Calculated properties

| Compound | Symmetry | Case | Functional | Remark | Result | observed |
|---|---|---|---|---|---|---|
| CdI2-type hafnium(IV) selenide | - | -0.5% isotropic strain within the (0001) plane | LDA | - | volume 23 Å3/atom | - |
| WN | P63mc | - | PET-OMat-S (machine-learned potential) | - | bulk modulus K 300 GPa | WN (P-6m2): bulk modulus 342 GPa (powder, hydrostatic volume compression) |
| Ru2NiSi6 | #139 | - | LAK | doubtful: it includes the strain energy of another functional's geometry | E_form -0.2 eV per atom | - |
| CoAl4 | #68 | - | RPBE | - | density of electronic states g(E) within roughly 0.2 eV on either side of the Fermi level 0.671 states/eV per atom | - |
| bromargyrite (silver monobromide) | - | - | PBE | - | volume 25 Å3/atom | volume 24.04 Å³/atom (diffraction) |
| HfSnS4 | #166 | - | r2SCAN | doubtful: it includes the strain energy of another functional's geometry | E_form -0.7 eV per atom | - |
| Ti3Nb3SnSb | #146 | - | PBE | - | density of electronic states g(E) within roughly 0.2 eV on either side of the Fermi level 1.399 states/eV per atom | - |
| ordered W0.25Mo0.75S1.75Se0.25 | #156 | -4.5% uniaxial strain parallel to [1-100] | PET-MAD-S 1.6+D3(BJ) (machine-learned potential) | - | volume 18 Å3/atom | - |
| Bi3SbTe6 | - | 2D sheet, ε_biax = -3% in plane | r2SCAN | - | electron affinity χ 3.7 eV | - |
| Hg2Ga2Se3Te | P3m1 | - | LDA | doubtful: it includes the strain energy of another functional's geometry | E_form -0.2 eV per atom | - |
| aluminum orthotantalate (AlTaO4) | #119 | -3% isotropic strain within the (001) plane | r2SCAN | - | calculated electronic band gap 2.8 eV | - |
| CuAu-ordered Ga0.5In0.5Sb | #115 | pressure: 1.5 GPa | MACE-MPA-0 (machine-learned potential) | without LO-TO splitting | highest optical phonon frequency at Γ 200 1/cm | - |
| ordered ZnSe0.5Te0.5 | #156 | - | GLLB-SC | - | orientationally averaged effective hole mass (harmonic average) 0.242 m_e | - |
| ordered GaP0.75As0.25 | #8 | uniaxial strain ∥ [010]: +3%, transverse dimensions constant | PBE | - | average electron effective mass 0.07 m_e | - |
| TiMoSeS | P3m1 | - | r2SCAN | - | calculated electronic band gap 0.0 eV | - |
| V2WC3 | #139 | - | MACE-MPA-0 (machine-learned potential) | - | lowest zone-centre optic mode frequency (negative when imaginary) 106.1 1/cm | - |
| MoSTe | #160 | -1.5% isotropic strain within the (0001) plane | PBE+D3(BJ) | - | unit-cell edge length a 3.273 Å; cell parameter along the c axis 19.26 Å; ρ_calc 7.128 g/cc; average nearest-neighbor distance 2.504 Å; minimum distance from Mo to its nearest neighbors 2.405 Å; first-shell Mo bond distance (max.) 2.701 Å | - |
| SrFe2P4O14 | P-1 | - | PBEsol | not the ground state | unit-cell edge length a 4.817 Å; lattice parameter b 7.147 Å; cell parameter along the c axis 7.856 Å; ρ_calc 3.521 g/cc; average nearest-neighbor distance 1.617 Å; minimum distance from Fe to its nearest neighbors 1.938 Å | a = 4.795, b = 7.108, c = 7.83 Å (diffraction, on the paper's own axes) |
| ordered Ba0.8Sr0.2O | #139 | - | rigid-ion Morse (force field) | - | G_VRH 30.66 GPa; E_VRH 78.48 GPa; elastic stiffness coefficient c11 97.84 GPa; elastic stiffness coefficient c12 60.81 GPa; elastic stiffness coefficient c13 18.79 GPa; elastic stiffness coefficient c33 142.6 GPa | - |
| ordered ZnS0.5Se0.5 | #115 | - | PBE+D3 | - | E_form -0.8 eV per atom | - |
| hcp Rh | P63/mmc | at 6 GPa | MEAM (force field) | - | volume 13 Å3/atom | Rh (Fm-3m) at ambient pressure: volume 13.75 Å³/atom (diffraction) |
| Cd3STe2 | #164 | - | PET-OMAD-S (machine-learned potential) | - | volume 24 Å3/atom | - |
| ordered Ge0.125Si0.875 | #38 | +1% biaxial strain in (100), no Poisson relaxation | GFN1-xTB (tight binding) | doubtful: the gap is so narrow that the bands may be inverted | orientationally averaged effective hole mass (harmonic average) 0.278 m_e | - |
| TiSnSe4 | - | sheet | PBE | - | workfunction 5.6 eV | - |